First-principles data

compound & space group & method & result & measured \\
\hline
NaYI4 & P2/m & r²SCAN+rVV10 & calculated direct gap E$_{g}$^dir 2.66 eV; bandgap calculated with spin–orbit coupling (SOC) 2.34 eV & - \\
Zn$_{2}$SrRb$_{2}$O$_{4}$ & C2/m & DFT-HSE06 & calculated direct gap E$_{g}$^dir 3.32 eV; bandgap calculated with spin–orbit coupling (SOC) 3.31 eV & - \\
Mg3FeSi2O8 & P21/c & r²SCAN+U & calculated direct gap E$_{g}$^dir 3.40 eV & - \\
SnCuSbSe$_{3}$ & P2$_{1}$/m & DFT-HSE06 & calculated direct gap E$_{g}$^dir 0.84 eV; bandgap calculated with spin–orbit coupling (SOC) 0.67 eV; calculated minimum direct band gap with spin-orbit coupling 0.77 eV & - \\
Pu$_{2}$HgBr$_{6}$ & C2/m & DFT-HSE06 & calculated direct gap E$_{g}$^dir 2.01 eV & - \\
C$_{4}$H$_{12}$Cl$_{4}$S$_{2}$Zr & Cc & DFT-HSE06 & calculated direct gap E$_{g}$^dir 4.33 eV; bandgap calculated with spin–orbit coupling (SOC) 4.32 eV & - \\
PbB2O3F2 & P31m & DFT-HSE06 & calculated direct gap E$_{g}$^dir 6.95 eV; bandgap calculated with spin–orbit coupling (SOC) 6.11 eV; calculated minimum direct band gap with spin-orbit coupling 6.29 eV & - \\
C$_{28}$H$_{20}$Cl$_{6}$N$_{4}$ & P-1 & DFT-HSE06 & calculated direct gap E$_{g}$^dir 2.30 eV; bandgap calculated with spin–orbit coupling (SOC) 2.30 eV & - \\
C8H12Cl2N4Zn & P-1 & r²SCAN+rVV10 & calculated direct gap E$_{g}$^dir 2.39 eV & - \\
YNa$_{3}$Br$_{6}$ & P2$_{1}$/c & DFT-HSE06 & calculated direct gap E$_{g}$^dir 5.54 eV; bandgap calculated with spin–orbit coupling (SOC) 5.40 eV; calculated minimum direct band gap with spin-orbit coupling 5.40 eV & - \\
AgCs$_{3}$Se & P2$_{1}$/m & DFT-HSE06 & calculated direct gap E$_{g}$^dir 0.31 eV; bandgap calculated with spin–orbit coupling (SOC) 0.16 eV; calculated minimum direct band gap with spin-orbit coupling 0.30 eV & - \\
HgCu$_{2}$I$_{3}$Cl & Cm & DFT-HSE06 & calculated direct gap E$_{g}$^dir 1.47 eV; bandgap calculated with spin–orbit coupling (SOC) 1.31 eV; calculated minimum direct band gap with spin-orbit coupling 1.31 eV & - \\
C$_{10}$H$_{20}$Cl$_{2}$N$_{2}$O$_{2}$Si$_{2}$ & P2$_{1}$/c & DFT-HSE06 & calculated direct gap E$_{g}$^dir 5.97 eV; bandgap calculated with spin–orbit coupling (SOC) 5.93 eV & - \\
LiKSiP$_{2}$ & C2/m & DFT-HSE06 & calculated direct gap E$_{g}$^dir 1.21 eV; bandgap calculated with spin–orbit coupling (SOC) 1.13 eV & - \\
Hg$_{3}$AsSe$_{4}$I & P6$_{3}$mc & DFT-HSE06 & calculated direct gap E$_{g}$^dir 2.09 eV; bandgap calculated with spin–orbit coupling (SOC) 1.91 eV; calculated minimum direct band gap with spin-orbit coupling 1.91 eV & optical gap = 2.13 eV (taken as an indirect gap, at an unstated temperature, from a Tauc plot of absorption, on a single crystal) \\
Ac$_{2}$AsH$_{2}$I & P-3m1 & DFT-HSE06 & calculated direct gap E$_{g}$^dir 2.30 eV; bandgap calculated with spin–orbit coupling (SOC) 2.12 eV; calculated minimum direct band gap with spin-orbit coupling 2.27 eV & - \\
C26H20FeN10O4S2 & P-1 & DFT-HSE06 & calculated direct gap E$_{g}$^dir 1.82 eV & - \\
Cs$_{2}$Sb$_{2}$O$_{5}$ & P1 & DFT-HSE06 & calculated direct gap E$_{g}$^dir 4.83 eV; bandgap calculated with spin–orbit coupling (SOC) 4.65 eV; calculated minimum direct band gap with spin-orbit coupling 4.82 eV & - \\
Ga4B6O15 & R3 & DFT-HSE06 & calculated direct gap E$_{g}$^dir 6.89 eV; bandgap calculated with spin–orbit coupling (SOC) 6.62 eV & - \\
VNa$_{3}$O$_{3}$S & R3c & DFT-HSE06 & calculated direct gap E$_{g}$^dir 4.37 eV; bandgap calculated with spin–orbit coupling (SOC) 4.35 eV & - \\
ScCm$_{2}$TaO$_{7}$ & Imma & DFT-HSE06 & calculated direct gap E$_{g}$^dir 4.45 eV; bandgap calculated with spin–orbit coupling (SOC) 3.96 eV & - \\
ULi$_{6}$O$_{6}$ & R-3m & DFT-HSE06 & calculated direct gap E$_{g}$^dir 4.06 eV; bandgap calculated with spin–orbit coupling (SOC) 3.70 eV; calculated minimum direct band gap with spin-orbit coupling 3.70 eV & - \\
Cs2U3HfO12 & R-3m & DFT-HSE06 & calculated direct gap E$_{g}$^dir 3.72 eV; bandgap calculated with spin–orbit coupling (SOC) 3.17 eV; calculated minimum direct band gap with spin-orbit coupling 3.22 eV & - \\
VNaKO$_{3}$ & C2/c & DFT-HSE06 & calculated direct gap E$_{g}$^dir 3.26 eV & - \\
K3ReS4 & Cmc21 & DFT-HSE06 & calculated direct gap E$_{g}$^dir 1.82 eV & - \\
OsPb$_{2}$O$_{6}$ & P2$_{1}$/c & DFT-HSE06 & calculated direct gap E$_{g}$^dir 0.17 eV; bandgap calculated with spin–orbit coupling (SOC) 0.00 eV & - \\
Cu$_{2}$CeBaCl$_{8}$ & P-3 & r²SCAN+rVV10 & calculated direct gap E$_{g}$^dir 0.53 eV & - \\
RbLaPdO3 & C2/m & DFT-HSE06 & calculated direct gap E$_{g}$^dir 2.55 eV; bandgap calculated with spin–orbit coupling (SOC) 2.15 eV & - \\
PdCs$_{2}$I$_{2}$Cl$_{4}$ & I4/mmm & DFT-HSE06 & calculated direct gap E$_{g}$^dir 1.70 eV; bandgap calculated with spin–orbit coupling (SOC) 1.27 eV; calculated minimum direct band gap with spin-orbit coupling 1.57 eV & - \\
LaOI & P4/nmm & DFT-HSE06 & calculated direct gap E$_{g}$^dir 4.59 eV; bandgap calculated with spin–orbit coupling (SOC) 4.24 eV; calculated minimum direct band gap with spin-orbit coupling 4.24 eV & band gap = 4.82 eV (powder, diffuse reflectance), optical gap = 4.82 eV (powder, diffuse reflectance edge) \\
C$_{11}$H$_{10}$CuN$_{4}$O$_{5}$ & P-1 & r²SCAN+rVV10 & calculated direct gap E$_{g}$^dir 1.81 eV & - \\
Sc$_{3}$BS$_{6}$ & Cmc2$_{1}$ & DFT-HSE06 & calculated direct gap E$_{g}$^dir 2.46 eV; bandgap calculated with spin–orbit coupling (SOC) 2.43 eV & - \\